{"compound": "VCu3Ba2S6", "space_group": "No. 15", "system": "P incorporated on the S sublattice (4-fold site), 1 of 12 replaced", "method": "r2SCAN", "length of lattice vector a [Å]": 15.19, "cell length b [Å]": 8.943, "unit-cell edge length c [Å]": 10.72, "mean dopant–neighbour distance over the 4 closest atoms [Å]": 2.272, "ΔV/V (per-atom volumes) [%]": -0.389}
{"compound": "trigonal Na3InCl6", "space_group": "P-31c", "method": "HSE06", "length of lattice vector a [Å]": 6.955, "unit-cell edge length c [Å]": 12.53}
{"compound": "Sn2Ge2Se3Te", "space_group": "No. 6", "system": "I incorporated on the Se sublattice (site 4 of 6), 1 of 12 replaced", "method": "r2SCAN+rVV10", "length of lattice vector a [Å]": 9.301, "cell length b [Å]": 4.064, "unit-cell edge length c [Å]": 11.40, "mean dopant–neighbour distance over the 3 closest atoms [Å]": 3.134, "ΔV/V (per-atom volumes) [%]": 0.845}
{"compound": "ScMn4Al8", "space_group": "I4/mmm", "experiment": "a = 8.773, c = 5.063 Å (diffraction)", "method": "r2SCAN", "remark": "doubtful: a missing or small moment may come from starting with too little spin, or none", "length of lattice vector a [Å]": 8.661, "unit-cell edge length c [Å]": 4.847}
{"compound": "GaZn2PtSc4", "space_group": "No. 166", "system": "Ti incorporated on the Sc sublattice (8-fold site), 1 of 16 replaced", "method": "r2SCAN", "length of lattice vector a [Å]": 4.669, "unit-cell edge length c [Å]": 22.90, "mean dopant–neighbour distance over the 8 closest atoms [Å]": 2.767, "ΔV/V (per-atom volumes) [%]": -0.958}
{"compound": "V4NbTi", "space_group": "No. 216", "system": "Zr incorporated on the Nb sublattice, 1 of 4 replaced", "method": "r2SCAN", "length of lattice vector a [Å]": 7.124, "mean dopant–neighbour distance over the 16 closest atoms [Å]": 3.032, "ΔV/V (per-atom volumes) [%]": 1.255}
{"compound": "Os2LaB2", "space_group": "No. 70", "method": "r2SCAN", "length of lattice vector a [Å]": 6.585, "cell length b [Å]": 9.178, "unit-cell edge length c [Å]": 10.18}
{"compound": "K2Rb2OBr2", "space_group": "No. 139", "method": "HSE06", "length of lattice vector a [Å]": 5.217, "unit-cell edge length c [Å]": 17.42, "mass per unit volume [g/cm³]": 2.977, "average nearest-neighbor distance [Å]": 2.905, "shortest interatomic contact [Å]": 2.608}
{"compound": "Mn4NbP2", "space_group": "No. 136", "method": "r2SCAN", "length of lattice vector a [Å]": 6.712, "unit-cell edge length c [Å]": 3.617, "mass per unit volume [g/cm³]": 7.635, "average nearest-neighbor distance [Å]": 2.263, "shortest interatomic contact [Å]": 2.191}
{"compound": "Zn2SnSiAs4", "space_group": "I-4", "method": "r2SCAN", "length of lattice vector a [Å]": 5.739, "unit-cell edge length c [Å]": 11.34}
{"compound": "Ru3Mn8Nb", "space_group": "No. 156", "method": "r2SCAN", "length of lattice vector a [Å]": 4.642, "unit-cell edge length c [Å]": 7.591}
{"compound": "spinel GeCu2O4", "system": "Se incorporated on the Cu sublattice, 1 of 8 replaced", "method": "HSE06", "remark": "not the ground state", "length of lattice vector a [Å]": 5.515, "unit-cell edge length c [Å]": 11.10, "mean dopant–neighbour distance over the 4 closest atoms [Å]": 2.041, "ΔV/V (per-atom volumes) [%]": 10.30}
{"compound": "NiRb2Br4Cl2", "space_group": "No. 139", "system": "Co incorporated on the Ni sublattice, 1 of 4 replaced", "method": "r2SCAN", "length of lattice vector a [Å]": 7.129, "unit-cell edge length c [Å]": 10.40, "mean dopant–neighbour distance over the 6 closest atoms [Å]": 2.359, "ΔV/V (per-atom volumes) [%]": 0.140}
{"compound": "2H-NiBaO3", "space_group": "No. 194", "system": "Al incorporated on the Ni sublattice, 1 of 6 replaced", "method": "r2SCAN", "length of lattice vector a [Å]": 5.654, "unit-cell edge length c [Å]": 4.785, "mean dopant–neighbour distance over the 6 closest atoms [Å]": 1.902, "ΔV/V (per-atom volumes) [%]": 0.286}
{"compound": "NbOBr3", "space_group": "No. 113", "experiment": "a = 11.636, c = 3.953 Å (X-ray diffraction)", "method": "HSE06+D3", "length of lattice vector a [Å]": 11.87, "unit-cell edge length c [Å]": 3.909}
{"compound": "Cu9LaSr2", "space_group": "No. 12", "system": "Li incorporated on the Cu sublattice (site 3 of 3), 1 of 27 replaced", "method": "r2SCAN", "length of lattice vector a [Å]": 9.191, "cell length b [Å]": 5.317, "unit-cell edge length c [Å]": 9.055, "mean dopant–neighbour distance over the 7 closest atoms [Å]": 2.679, "ΔV/V (per-atom volumes) [%]": 0.910}
{"compound": "ordered Nb2W0.5Mo2.5", "space_group": "No. 123", "method": "r2SCAN", "length of lattice vector a [Å]": 3.205, "unit-cell edge length c [Å]": 16.07}
{"compound": "NdRbS2", "space_group": "No. 166", "experiment": "a = 4.189, c = 22.89 Å (Guinier powder diffraction)", "method": "PBEsol", "length of lattice vector a [Å]": 4.150, "unit-cell edge length c [Å]": 22.55, "mass per unit volume [g/cm³]": 4.351, "average nearest-neighbor distance [Å]": 2.935, "average nearest-neighbor distance around Nd (CN = 6) [Å]": 2.806}
{"compound": "SnIrHf", "system": "slab cut parallel to the (110) plane, approximately 9 Å thick", "method": "PBEsol", "length of lattice vector a [Å]": 4.454, "cell length b [Å]": 6.299, "average nearest-neighbor distance [Å]": 2.633, "separation of the outermost nuclei along the surface normal [Å]": 6.863}
{"compound": "Al6In2As3Sb5", "space_group": "No. 160", "method": "r2SCAN", "length of lattice vector a [Å]": 4.306, "unit-cell edge length c [Å]": 84.57}
{"compound": "Al6C3N2", "space_group": "R-3m", "system": "Ti substituting for Al (next to 1 N), 1 in 24", "method": "r2SCAN", "length of lattice vector a [Å]": 3.265, "unit-cell edge length c [Å]": 40.26, "mean separation between the doped site and its nearest neighbour (NN) [Å]": 1.882, "ΔV/V (per-atom volumes) [%]": 0.528}
{"compound": "Rh", "space_group": "No. 225", "system": "substitutional Mn dopant, 1 of 27 replaced", "method": "r2SCAN", "length of lattice vector a [Å]": 3.805, "mean dopant–neighbour distance over the 12 closest atoms [Å]": 2.680, "ΔV/V (per-atom volumes) [%]": -0.029}
{"compound": "pyrite-type SnO2", "system": "P incorporated on the O sublattice, 1 of 16 replaced", "method": "r2SCAN", "length of lattice vector a [Å]": 5.240, "mean dopant–neighbour distance over the 3 closest atoms [Å]": 2.169, "ΔV/V (per-atom volumes) [%]": 8.228}
{"compound": "Cr4GeC2P", "space_group": "No. 187", "system": "S incorporated on the P sublattice, 1 of 4 replaced", "method": "r2SCAN", "length of lattice vector a [Å]": 3.035, "unit-cell edge length c [Å]": 11.54, "mean dopant–neighbour distance over the 6 closest atoms [Å]": 2.418, "ΔV/V (per-atom volumes) [%]": 1.848}
{"compound": "Sb8Se3", "space_group": "No. 12", "system": "S incorporated on the Se sublattice (3-fold site), 1 of 9 replaced", "method": "r2SCAN+D3(BJ)", "length of lattice vector a [Å]": 7.259, "cell length b [Å]": 4.195, "unit-cell edge length c [Å]": 21.11, "mean dopant–neighbour distance over the 3 closest atoms [Å]": 2.710, "ΔV/V (per-atom volumes) [%]": -0.564}
{"compound": "ZnHg2MgTe4", "space_group": "No. 156", "method": "r2SCAN", "length of lattice vector a [Å]": 4.540, "unit-cell edge length c [Å]": 14.93}
{"compound": "Cu2Co", "space_group": "No. 10", "method": "r2SCAN", "length of lattice vector a [Å]": 4.458, "cell length b [Å]": 2.446, "unit-cell edge length c [Å]": 6.218, "mass per unit volume [g/cm³]": 9.120, "average nearest-neighbor distance [Å]": 2.416, "lattice angle β of the conventional cell [deg]": 92.50}
{"compound": "WGe2", "space_group": "No. 139", "system": "Mg incorporated on the Ge sublattice, 1 of 18 replaced", "method": "r2SCAN", "length of lattice vector a [Å]": 3.320, "unit-cell edge length c [Å]": 8.246, "mean dopant–neighbour distance over the 10 closest atoms [Å]": 2.757, "ΔV/V (per-atom volumes) [%]": 0.575}
{"compound": "Ga2PdY3Mg3", "space_group": "No. 157", "method": "r2SCAN", "length of lattice vector a [Å]": 7.324, "unit-cell edge length c [Å]": 4.312}
{"compound": "Ta2WVS8", "space_group": "P-6m2", "method": "r2SCAN+D3(BJ)", "length of lattice vector a [Å]": 3.249, "unit-cell edge length c [Å]": 24.47}
{"compound": "TiPd7Cu4", "space_group": "P-3m1", "method": "r2SCAN", "length of lattice vector a [Å]": 4.285, "unit-cell edge length c [Å]": 10.48}
{"compound": "GaIr3Y2", "space_group": "No. 166", "method": "r2SCAN", "length of lattice vector a [Å]": 5.546, "unit-cell edge length c [Å]": 12.06}